First-principles data

K2YTe2F [#65] was studied in PBEsol, where its atomic volume equals 30.4 Å3/atom.
Within rev-vdW-DF2, HfTi3Si3Ge [Pm] (+2% uniaxial strain along [001], other dimensions held) is found to have an electronic density of states near the Fermi level (within about 0.2 eV) of 0.329 states/eV per atom.
Within PBEsol, AlGa2SbAs2 [P3m1] is found to have a lowest q = 0 optical phonon frequency ν_opt (minus sign if imaginary) of 43.86 1/cm.
FeB2N3 [#155] (ferromagnetic) was studied in PBEsol, where its cell length a equals 4.464 angstrom, its lattice constant c equals 18.48 angstrom, its volumetric mass density equals 3.734 g/cm^3 and its average nearest-neighbor distance equals 1.510 angstrom.
LaBiAl2O6 (lanthanum bismuth aluminum oxide) [#121] was studied in r2SCAN, where its ΔHf equals -2.92 eV atom⁻¹.
Within revPBE, KCu4Se3 (potassium copper selenide) [#123] is found to have a ΔHf of -0.34 eV atom⁻¹.
Pb2ZrSnO6 (lead zirconium tin oxide) [#87] was studied in r2SCAN, where its volumetric mass density equals 8.640 g/cm^3, its average nearest-neighbor distance equals 2.184 angstrom, its cell length a equals 5.773 angstrom, its lattice constant c equals 8.308 angstrom and its average Pb-site bond length (12 nearest neighbors) equals 2.913 angstrom.
Within PBEsol, Na2FBr [#123] is found to have an atomic volume of 20.6 Å3/atom.
Within PBEsol, intermetallic Ag2CuSn [#25] (-1% strain applied along the [010] axis) is found to have a calculated energy gap of 0.00 eV.
Within HSE06@PBE, ordered Hf0.5Zr0.5O2 [#115] (+3.6% equibiaxial strain in (001), other strain components zero) is found to have a calculated Eg^dir of 5.765 eV.
Measurements on In0.75Al0.25P (alloy, P63mc) find a band gap of 2.05 eV (nanostructure, 300 K, cathodoluminescence). ordered In0.75Al0.25P [#215] (ε_biax = +1.2% in the (001) plane) was studied in PBE, where its calculated Eg^dir equals 0.871 eV.
Within PBEsol, CdZn2SSe2 [#156] (under 1.5 GPa pressure) (remark: doubtful) is found to have an εs of 9.9.
Within PBEsol, TiTaGe2 [P4/mmm] is found to have a calculated energy gap of 0.00 eV.
Within GW (G₀W₀@PBEsol), ordered MoSe0.5Te1.5 [#156] (+1.6% strain applied along the [0001] axis) is found to have a calculated energy gap of 1.02 eV.
Within MACE-MPA-0 (machine-learned potential), GaNbO4 (gallium niobium oxide) [#14] is found to have a polycrystalline shear modulus in the Voigt-Reuss-Hill approximation of 83.61 GPa, a VRH Young's modulus of 221.8 GPa, a polycrystalline Poisson's ratio ν (Hill average) of 0.327, a polycrystalline longitudinal elastic wave velocity vl of 7.311 km s⁻¹, a polycrystalline transverse sound velocity of 3.709 km s⁻¹ and a Debye temperature from elastic constants of 568.5 K.
A 2D form of GeSb2Te4 was studied in LDA (remark: without LO-TO splitting), where its ω_max(Γ) equals 192 1/cm.
Within MACE-MPA-0 (machine-learned potential), Ir4GeSi [P-6m2] is found to have a lowest q = 0 optical phonon frequency ν_opt (minus sign if imaginary) of -143.9 1/cm.
YTi4Cu3O12 (yttrium titanium copper oxide) [#204] (+1.6% strain applied along the [111] axis) was studied in PBEsol (remark: doubtful: the average over energy may be far from the value at the Fermi level itself, and can even change the other way), where its electron spin polarization in an energy window around EF equals -65.76 %.
Within PBE, intermetallic Hf2Ag [#139] is found to have an electronic density of states near the Fermi level (within about 0.2 eV) of 0.419 states/eV per atom and an average Fermi velocity of 4.528 10⁵ m/s.
Ni2Zn2SbAs [#99] (under uniaxial strain of -1.5% in the [001] direction, other dimensions fixed) was studied in PBE, where its electronic density of states near the Fermi level (within about 0.2 eV) equals 0.395 states/eV per atom.
ordered Cd0.5Zn0.5Te [#160] was studied in WC, where its atomic volume equals 31.5 Å3/atom.
Within LDA, SiSn [Pm-3m] is found to have an electronic density of states near the Fermi level (within about 0.2 eV) of 0.516 states/eV per atom, an average Fermi velocity of 14.06 10⁵ m/s and a structural energy difference relative to the Pm form of 377.1 meV atom⁻¹.
ordered Hf0.25Zr0.75O2 [#121] (ε_biax = +1.6% in the (110) plane) was studied in PBE, where its direction-averaged hole mass mh (harmonic mean) equals 1.374 m0, its elastic strain energy equals 3.132 meV atom⁻¹ and its mean in-plane stress σ∥ (positive = tensile) equals 2.445 GPa.
Within PBEsol, CaCdS2O8 [#38] (+2.4% strain applied along the [100] axis) (remark: doubtful) is found to have a direction-averaged hole mass mh (harmonic mean) of 3.402 m0.